First-principles data

compound; symmetry; method; remark; atomic volume [Å³ per atom]; experiment
SrSc4Zn5; P4/mmm; PET-OMat-S (machine-learned potential); -; 20.6; -
TaPt3; Pmmn; PBEsol; -; 15.4; volume = 15.39 Å³/atom (diffraction)
As1 Ga2 In1 P2; Imm2; HSE06; -; 22.9; -
rubidium manganese trichloride (RbMnCl3); P4/mbm; BLYP; not the ground state; 27.2; -
ordered In0.25Ga0.25Al0.5P0.5Sb0.5; Cm; r²SCAN+rVV10; -; 25.6; -
ordered Hg0.5Zn0.5Se0.5Te0.5; Pmn21; LDA; -; 27.3; -
In1 Ir2 O7 Y1; Imma; PBEsol; -; 11.5; -
GeS; P3m1; rVV10; -; 23.9; GeS (Pnma): volume = 20.48 Å³/atom (diffraction)
Nb3Co2Rh; Cm; PBEsol; -; 14.2; -
vanadium disulfide (VS2); R3m; r²SCAN+D3(BJ); -; 17.4; -
BaO6Br2; C2/c; HSE06; -; 18.8; volume = 17.99 Å³/atom (diffraction)
Ni6GaAl5; Cmmm; PBEsol; -; 11.7; -
Al1 Cu2 Zr5; I4/mmm; PET-MAD-S 1.6 (machine-learned potential); -; 19.0; -
Ba2 Ca1 Cu2 O6 Zn1; P4/mmm; SevenNet-l3i5 (machine-learned potential); -; 16.0; -
titanium orthosilicate (TiSiO4); Cmmm; r2SCAN; -; 9.1; -
Ag12 Ga1 Pt3; Im-3m; r2SCAN; -; 16.7; -